Q: What does PBE0 give for SrCdB₂O₅ (C2/c)?
A: The calculated Eg is 5.84 eV.

Q: What does r2SCAN+U give for Bi2NiO6 (P42/mnm)?
A: The magnetic moment per atom is 0.00 μ_B/atom.

Task: estimate the r2SCAN+U result for Rb₂GeTe₃O₁₂ (P3̄1m) (nonmagnetic calculation).
Answer: formation energy per atom -1.51 eV per atom

Q: What does r2SCAN+U give for TiV₄O₅ (I4/m)?
A: The formation energy per atom is -2.19 eV per atom.

Q: What does HSE give for CuGaAlO₃(OH) (Pmn2₁)?
A: The calculated smallest direct gap is 3.61 eV.

Task: estimate the r²SCAN result for orthorhombic MnNiSi.
Answer: weighted surface energy γ̄ (Wulff shape) 1.90 J m-2, area fraction of the dominant facet family in the Wulff shape 33 %, equilibrium crystal shape (ECS) flatness 1.04, elongation of the equilibrium crystal habit 1.01, sphericity Ψ of the equilibrium particle shape 0.95 and energy of formation of a 5 nm nanocrystal -0.349 eV per atom

Q: What does r²SCAN give for a Ti₃VO₆(101̄4) slab (R3̄)?
A: The workfunction is 3.12 eV.

Q: What does r2SCAN+rVV10 give for HgBeO₂ (P1)?
A: The shear modulus is 36 GPa and the Young modulus is 93 GPa.

Task: estimate the r2SCANh result for Bi₅Ti₂Ta₁₅Nb₂O₅₄ (P1).
Answer: formation energy per atom -2.81 eV per atom

Q: What does r²SCAN give for NdP2 (P21/c) (remark: 4f moments left out)?
A: The magnetic moment per atom is 0.00 μ_B/atom.

Q: What does r2SCAN+rVV10 give for zinc phosphorus trisulfide (C2/m)?
A: The mass density is 3.24 g cm⁻³, the energy above the convex hull of competing phases is -2 meV/atom and the atomization energy per atom is 3.41 eV per atom.
In the lab, it shows a density of 3.24 g/cm³ (monoclinic, calculated from lattice parameters, X-ray).

Task: estimate the r²SCAN result for Cu₂₄Al₇Sn (Fm3̄m).
Answer: magnetic moment per atom 0.00 μ_B/atom

Q: What does HSE give for thorium oxytelluride (P4/nmm)?
A: The volume is 24.4 Å³ per atom.
When ThOTe (P4/nmm) is measured, the volume is 21.27 Å³/atom (100 K, diffraction).

Q: What does r²SCAN give for La7Cu6RhO21 (R-3)?
A: The bulk elastic modulus is 175 GPa.

Q: What does r²SCAN give for HoCoSi (Pnma)?
A: The formation energy per atom is -0.70 eV per atom.

Task: estimate the r²SCAN result for Hg₃Au₂Ir₃Te₆ (Cmcm).
Answer: formation energy per atom -0.18 eV per atom

Task: estimate the r²SCAN result for an ErScNi(010) slab (Pnma) (nonmagnetic calculation).
Answer: surface formation energy 1.32 J m-2

Task: estimate the r²SCAN result for Cs3Ca8Ni8Ru16Si8P16 (Immm).
Answer: formation energy per atom -0.81 eV per atom

Task: estimate the HSEsol result for AgIn₂₇As₂₇I (R3).
Answer: mass density 5.70 g cm⁻³ and energy above the convex hull of competing phases 24 meV/atom

Task: estimate the r2SCAN+rVV10 result for MoIn26SnP26 (F-43m).
Answer: formation energy per atom -0.22 eV per atom

Task: estimate the r2SCAN+rVV10 result for SnIr2Te2S (P21/c).
Answer: volume 20.9 Å³ per atom

Task: estimate the HSE result for Tl₂OsO₅ (P2₁/c).
Answer: calculated Eg 1.45 eV

Q: What does r²SCAN give for a RbLaIr₄Ge₂Si₂(001) slab (P4/mmm) (different surface termination)?
A: The surface formation energy is 0.50 J m-2.

Q: What does r²SCAN give for a neutral N vacancy in Li18CaMg2Hf6Zr6N24 (P-3m1) (N-rich)?
A: The defect formation enthalpy ΔHf is 4.09 eV.

Q: What does r²SCAN give for a V₇Ir(001) slab (I4/mmm)?
A: The surface formation energy is 3.17 J m-2.

Task: estimate the r²SCAN result for Ni₂GaGe₂ (P3m1).
Answer: formation energy per atom -0.14 eV per atom

Q: What does r²SCAN give for a K₂Zn₃O₄(110) slab (C2/c)?
A: The valence band maximum below the vacuum level is 3.09 eV.

Q: What does r²SCAN give for the (11-20) surface of Te2Se (P63mc) (remark: on (11−20), next to Se)?
A: The DFT-r2SCAN reaction barrier for H₂ dissociation starting from the free molecule and clean surface is 1.01 eV, the dissociative chemisorption energy of H₂ with fragments on neighbouring sites at the r²SCAN level is 0.26 eV and the r2SCAN TS energy for H₂ dissociation relative to the gas-phase molecule and clean surface is 1.01 eV.

Task: estimate the r²SCAN result for the (001) surface of Ag47S24I (P2/m).
Answer: surface formation energy 0.34 J m-2

Q: What does r²SCAN give for AgAuSc₂O₄ (R3̄m)?
A: The mass density is 6.90 g cm⁻³ and the atomization energy per atom is 5.68 eV per atom.

Task: estimate the HSE06+D3 result for DyGeSe₃ (R3̄) (remark: 4f levels left out).
Answer: calculated Eg 1.85 eV

Task: estimate the BEEF-vdW result for Mn₂GaB₂ (R3̄m).
Answer: magnetic moment per atom 0.00 μ_B/atom